SCAN+rVV10 gives cuprite (Cu2O) (ε_biax = -1.5% in the (111) plane) an energy relative to the unstrained cell of 0.634 meV/atom and a mean in-plane stress, positive in tension of 0.017 GPa. DFT (r2SCAN) gives Sr2Zn3Al5 (#115) a density of 3.999 g/cm³, a mean distance to the nearest neighbour of 2.749 Å, a lattice constant a of 4.338 Å, a lattice constant c of 11.17 Å and a mean distance from the Zn site to its first shell of neighbours of 2.593 Å. PET-MAD-S 1.6 (machine-learned potential) predicts that AgInTe2 (#160) (remark: without LO-TO splitting) has a top optical phonon of 186 cm⁻¹. As measured, AgInTe2 (I-42d) has a highest zone-centre phonon of 168 cm⁻¹ (far-infrared reflectivity). PET-OMat-S (machine-learned potential) predicts that ZrMoN (#129) (-0.5% [110] uniaxial strain) has an energy relative to the unstrained cell of 0.413 meV/atom and a uniaxial stress, positive in tension of -1.998 GPa. optB88-vdW gives MnFe2Ni (#166) a net moment of 2.2 μB per atom. DFT (PBEsol) predicts that Ni3In2Sn (#155) (remark: doubtful) has an energy of mixing from NiSn and NiIn in the P63/mmc structure of -5.277 meV/atom. DFT-LDA predicts that VNiSi (#194) has a density of states within about 0.2 eV of the Fermi level of 0.907 states/eV per atom. DFT (PBEsol) gives RuGe2 (C2/m) (at 10 GPa) a density of states within about 0.2 eV of the Fermi level of 0.202 states/eV per atom. hybrid DFT (HSE06) predicts that RbCu3SSe (#156) has an energy of formation of -0.6 eV per atom. DFT (PBEsol) predicts that wurtzite CdSe (#186) (+1.5% [11-20] uniaxial strain) has an energy relative to the unstrained cell of 0.824 meV/atom and a uniaxial stress, positive in tension of 0.626 GPa. hybrid DFT (HSE06) predicts that Mn3Rh (Pm-3m) (+0.75% biaxial strain in the (001) plane) (remark: doubtful: the cell isn't fully relaxed) has a theoretical band gap of 0.0 eV. hybrid DFT (HSE06) gives Ta3Cu (P4/mmm) an elastic Debye temperature of 264.9 K. DFT (PBEsol) predicts that PbZrO3 (#74) (remark: without LO-TO splitting) has a top optical phonon of 767 cm⁻¹. DFT (r2SCAN) predicts that RbInGeBr6 (#149) has a density of 3.721 g/cm³, a mean distance to the nearest neighbour of 2.795 Å, a lattice constant a of 7.130 Å, a lattice constant c of 7.626 Å and a mean distance from the In site to its 6 nearest neighbours of 2.699 Å. MACE-MPA-0+D3(BJ) (machine-learned potential) predicts that epsilon-InSe (#187) has a volume of 30 Å³ per atom. DFT (r2SCAN) gives Ti2Ir3Al (#123) (remark: without LO-TO splitting) a top optical phonon of 371 cm⁻¹. DFT (r2SCAN) predicts that ZrCuSn (#186) has a resistivity from phonons at 300 K (in the basal plane) of 102.5 μΩ cm, a resistivity from phonons at 300 K (along c) of 20.88 μΩ cm, an electron-phonon coupling constant λ of 0.324 and an electrons' mean free path at 300 K of 6.310 nm. hybrid DFT (HSE06) gives ordered FeAl1.5Ga0.5 (#5) (+1% biaxial strain parallel to (001), zero out-of-plane strain) a theoretical smallest direct gap of 1.083 eV, an energy relative to the unstrained cell of 2.847 meV/atom and a mean in-plane stress, positive in tension of 3.588 GPa. DFT (r2SCAN) gives Hf4CN3 (#164) a volume of 12 Å³ per atom. rMS-RPBEl gives ε-Au3In a density of states within about 0.2 eV of the Fermi level of 0.301 states/eV per atom. DFT (r2SCAN) predicts that BaSiP2O8 (#12) (remark: without LO-TO splitting) has a top optical phonon of 1215 cm⁻¹. DFT-LDA gives W3Fe5 (#123) a density of states within about 0.2 eV of the Fermi level of 1.034 states/eV per atom, a spin polarisation near the Fermi level of -6.16 % and a largest spin moment on one atom of 1.732 μB. r2SCAN-L predicts that Ba2SrTiSn2O9 (#164) (remark: doubtful: the cell and its end members may not have kept one structure) has an energy of mixing from Ba3TiSn2O9 and Sr3TiSn2O9 in the P-3m1 structure of 2.896 meV/atom. PET-OMAD-S (machine-learned potential) gives Hf3ZrZn2In2 (I4mm) a shear modulus (Hill average) of 48.15 GPa, a Young's modulus (Hill average) of 125.2 GPa, a highest zone-centre vibration of the computed cell of 205.2 cm⁻¹, an energy of mixing from Zr2ZnIn and Hf2ZnIn in the P4/mmm structure of -1.591 meV/atom, a Poisson's ratio (Hill average) of 0.300 and a longitudinal speed of sound in a polycrystal of 3.975 km/s.